Crystal; Symmetry; Theory; Volume per atom [Å³/atom]; experimental value
AlB2-type ThSi2; -; revTPSS; 20.0; volume 20.38 Å³/atom (diffraction)
hexagonal Cs3As; P6_3cm; HSE06+D3; 43.2; volume 46.77 Å³/atom (293 K, diffraction)
Ru2VGe; Fm-3m; r2SCAN; 13.4; -
NaFeO2; Pna21; r²SCAN+U; 13.6; volume 13.60 Å³/atom (diffraction)
rutile TiO2; P4_2/mnm; optB86b-vdW; 10.5; volume 10.41 Å³/atom (diffraction)
IrSe2; Pnma; r2SCAN; 19.8; volume 19.35 Å³/atom (diffraction)
γ-Ge3N4; Fd-3m; SCAN; 9.9; -
orthorhombic NaGe3P3; Pmc2_1; RPBE; 24.6; volume 22.51 Å³/atom (93 K, diffraction)
cubic Li2S; -; PET-OMATPES (a learned potential that was trained on r²SCAN), at its own relaxed structure and not DFT's; 15.2; volume 15.62 Å³/atom (diffraction)
defect chalcopyrite HgGa2S4; -; revPBE; 24.6; volume 22.21 Å³/atom (diffraction)
W5Si3-type V5Si3; -; vdW-DF-cx; 12.8; volume 13.21 Å³/atom (diffraction)
geikielite (MgTiO3); -; LDA; 9.9; volume 10.25 Å³/atom (diffraction)
D019 YAl3; P63/mmc; vdW-DF-cx; 19.4; -
Heusler Co2TiSn; Fm-3m; HSE06; 14.1; volume 13.91 Å³/atom (diffraction)
gamma-TiAl; P4/mmm; PBEsol, at 300 K with vibrations, on the crystal relaxed again in that; 15.9; -
cubic CdO; Fm-3m; r2SCAN; 13.0; volume 12.94 Å³/atom (diffraction)
orthorhombic RbCuZrSe3; Cmcm; HSE06+D3; 23.6; -
orthorhombic Be2(BO3)(OH); Pbca; HSEsol; 8.1; volume 8.26 Å³/atom (diffraction)
hexagonal Y5Pb3; P6_3/mcm; vdW-DF-cx; 28.5; -
antifluorite Mg2Sn; Fm-3m; HSE06; 25.8; volume 25.80 Å³/atom (diffraction)
rock-salt VO; Fm-3m; PBE; 9.5; volume 8.74 Å³/atom (diffraction)
vuorelainenite (MnV2O4); -; BEEF-vdW; 11.1; volume 11.04 Å³/atom (diffraction)
rhombohedral Sr3Cr2O8; R-3m; RPBE; 14.9; volume 13.89 Å³/atom (diffraction)
orthorhombic Si2ON2; Cmc2_1; r²SCAN, at 300 K with vibrations; 12.0; volume 11.81 Å³/atom (diffraction)